First-principles data

At the PBEsol level, Ba2 Ir1 O6 Sr1 (No. 225) (remark: doubtful: a missing or small moment may come from starting with too little spin, or none) shows an average DOS within approximately ±0.2 eV of the Fermi level of 0.903 states/eV per atom and a maximum local spin moment of 0.000 Bohr magnetons.

At the SevenNet-l3i5 (machine-learned potential) level, Cd1 Pb3 S3 Se1 (No. 160) shows a bulk modulus B of 55 GPa.

At the HSE06 level, Sc2Fe4SiGeC2 (Amm2) shows an E$_{f}$ of 0.08 eV/atom.

At the MACE-MPA-0 (machine-learned potential) level, Al5 Ni1 (No. 164) shows a C44 of 34.85 GPa, a VRH Poisson's ratio of 0.342, a v$_{L}$ (polycrystal) of 6.154 km s⁻¹, a polycrystalline shear wave velocity of 3.018 km s⁻¹ and a Θ$_{D}$ (elastic) of 407.6 K.

At the HSE06 level, Cl6 K1 Na1 Sr2 (No. 146) (under biaxial strain of -1.6% in the (10$\bar{1}$0) plane) shows an electron effective mass m* of 0.44 m_0.

According to r²SCAN, CaRhAs (P213) (at 2 GPa) has a calculated bandgap energy of 0.00 eV.

At the revTPSS level, Mg4 S1 Se2 Te1 (No. 21) shows an electron effective mass m* of 0.22 m_0.

At the LDA level, F9 Fe1 Ti2 (No. 164) shows an average DOS within approximately ±0.4 eV of the Fermi level of 0.461 states/eV per atom, a spin polarisation of the electronic states near the Fermi level of -81.11 % and a maximum local spin moment of 3.610 Bohr magnetons.

At the HSE06 level, Ge2 Ru1 Ti2 (No. 127) shows an E$_{f}$ of -0.69 eV/atom.

As measured, CdTe (F-43m) has a volume of 34.01 Å³/atom (diffraction). According to Stillinger-Weber (force field), cinnabar CdTe (P3121) has an average volume per atom of 32.5 Å3/atom.

According to r²SCAN, Au6 Nb1 Ni1 (No. 123) has an E$_{f}$ of 0.14 eV/atom.

At the r²SCAN level, Cd7ZnSeTe7 (R3m) (-2% biaxial strain in the (0001) plane) shows a lattice parameter along the a axis of 4.468 Å, a lattice parameter c of 91.00 Å, a crystal density of 5.778 g cm⁻³, an average nearest-neighbor distance of 2.748 Å, a minimum distance from Zn to its nearest neighbors of 2.645 Å and a longest Zn bond length in the first coordination shell of 2.703 Å.

At the r²SCAN level, C2 Ge1 Sn5 (No. 6) (remark: doubtful: the k-mesh, or the interpolation on it, may be too coarse) shows an average DOS within approximately ±0.2 eV of the Fermi level of 0.411 states/eV per atom.

At the r²SCAN level, C2 N1 Ti3 (No. 71) (at 6 GPa) shows an average DOS within approximately ±0.2 eV of the Fermi level of 0.242 states/eV per atom.

At the r²SCAN level, La2Pd5PtSi (Cm) shows an average DOS within approximately ±0.2 eV of the Fermi level of 0.369 states/eV per atom.

According to r2SCAN+D3(BJ), C$_{10}$H$_{18}$Br$_{2}$N$_{4}$Te$_{2}$Sn (No. 2) has an E$_{f}$ of -0.16 eV/atom.

According to HSE06, Sn2Ge5Se3Te4 (Cm) (+3% biaxial strain in the (100) plane, other dimensions held) has a calculated smallest valence-to-conduction band gap at the same k-point of 0.389 eV.

At the HSE06 level, Co2 Ge1 Ru1 Si2 (No. 38) (remark: doubtful) shows an E$_{f}$ of -0.32 eV/atom.

At the PBEsol level, Al1 Sb1 Sc2 (No. 63) shows an average DOS within approximately ±0.2 eV of the Fermi level of 0.603 states/eV per atom, a Voigt–Reuss–Hill shear modulus of 30.88 GPa, a Young's modulus (Voigt–Reuss–Hill average) of 80.55 GPa, a VRH Poisson's ratio of 0.304, a v$_{L}$ (polycrystal) of 5.021 km s⁻¹ and a polycrystalline shear wave velocity of 2.663 km s⁻¹.

At the SOGGA level, C$_{22}$H$_{10}$Cl$_{4}$N$_{2}$ (No. 2) (at 1 GPa) (remark: doubtful) shows a hole effective mass (harmonic mean over directions) of 1.993 m_0.

At the r²SCAN level, Ba5 Hf4 O13 (No. 139) (-2% [001] uniaxial strain) shows a lattice parameter along the a axis of 4.180 Å, a lattice parameter c of 37.66 Å, a crystal density of 8.118 g cm⁻³, an average nearest-neighbor distance of 2.228 Å, a minimum distance from Hf to its nearest neighbors of 2.044 Å and a longest Hf bond length in the first coordination shell of 2.090 Å.

At the PBEsol level, CdFeRh4Al2 (P4/mmm) shows a bulk modulus B of 204 GPa.

At the HSE06 level, Au4 Mg3 Ta1 (No. 123) (with the lattice vectors of Mg$_{3}$HfAu$_{4}$) shows a C33 of 117.2 GPa, a C44 of 60.11 GPa, a VRH Poisson's ratio of 0.323, a v$_{L}$ (polycrystal) of 3.321 km s⁻¹, a polycrystalline shear wave velocity of 1.698 km s⁻¹ and a Θ$_{D}$ (elastic) of 215.2 K.

According to r2SCAN+D3(BJ), S6 Ta1 W2 (No. 8) (-1.6% [010] uniaxial strain) has a lattice parameter along the a axis of 12.31 Å, a lattice constant b of 3.178 Å, a lattice parameter c of 9.631 Å, a crystal density of 7.553 g cm⁻³, an average nearest-neighbor distance of 2.410 Å and a minimum distance from Ta to its nearest neighbors of 2.428 Å.

At the r2SCAN+rVV10 level, InSnCrCl6 (P3) (+3% shear strain between [1-100] and [11-20]) shows an average nearest-neighbor distance of 2.468 Å, a minimum distance from Sn to its nearest neighbors of 2.681 Å and a longest Sn bond length in the first coordination shell of 3.179 Å.

At the HSE06+D3 level, C$_{6}$H$_{6}$In$_{2}$F$_{2}$O$_{4}$ (No. 2) (at 1 GPa) shows a lattice parameter along the a axis of 5.204 Å, a lattice constant b of 5.209 Å, a lattice parameter c of 8.056 Å, a crystal density of 3.233 g cm⁻³ and an average nearest-neighbor distance of 1.226 Å.

According to MACE-MPA-0 (machine-learned potential), Ca2 Fe1 O6 Ta1 (No. 123) (remark: without LO-TO splitting) has a highest phonon wavenumber at q = 0 (without LO–TO splitting) of 723 cm⁻¹.

According to PBEsol, D019 Mn$_{3}$Ge (+0.75% [0001] uniaxial strain) has an average volume per atom of 11.5 Å3/atom.

At the r²SCAN level, Ge1 O6 Si1 Sn1 (No. 1) (under biaxial strain of +0.8% in the (010) plane) shows a lattice parameter along the a axis of 4.917 Å, a lattice constant b of 5.165 Å, a lattice parameter c of 5.802 Å, a crystal density of 4.021 g cm⁻³, an average nearest-neighbor distance of 1.699 Å and a minimum distance from Si to its nearest neighbors of 1.615 Å.

According to r²SCAN, Co1 Ni1 O6 Sc2 (No. 14) has a crystal density of 5.288 g cm⁻³, an average nearest-neighbor distance of 1.933 Å, a lattice parameter along the a axis of 4.870 Å, a lattice constant b of 5.231 Å, a lattice parameter c of 8.834 Å and a cell angle beta (conventional cell) of 122.1 degrees.

At the HSE06 level, Bi1 Cs1 In1 K1 (No. 160) (at 2 GPa) shows an average volume per atom of 39.4 Å3/atom.

According to r²SCAN, W2RuPt (Pmmm) has an average DOS within approximately ±0.2 eV of the Fermi level of 0.512 states/eV per atom, an average electron speed at the Fermi level of 5.461 10⁵ m/s, a Voigt–Reuss–Hill shear modulus of 159.3 GPa, a Young's modulus (Voigt–Reuss–Hill average) of 409.1 GPa, a VRH Poisson's ratio of 0.284 and a v$_{L}$ (polycrystal) of 5.373 km s⁻¹.